DFT results

O8SiSn2Zn2 (space group No. 12)
functional: LDA
remark: doubtful: it includes the strain energy of another functional's geometry
ΔEf: -1.98 eV per atom

Hg2SSe3Zn2 (space group No. 6)
functional: LDA
remark: doubtful: it includes the strain energy of another functional's geometry
ΔEf: -0.44 eV per atom

S3SeVW (space group No. 156)
functional: HSE06+D3(BJ)
ΔEf: -0.98 eV per atom

TiS2 (space group P42/mnm)
functional: MS2
remark: doubtful: it includes the strain energy of another functional's geometry
ΔEf: -1.27 eV per atom
measured: TiS2 (P-3m1): formation enthalpy -407 kJ/mol, or -1.406 eV/atom (powder, thermochemical tables of Kubaschewski et al.)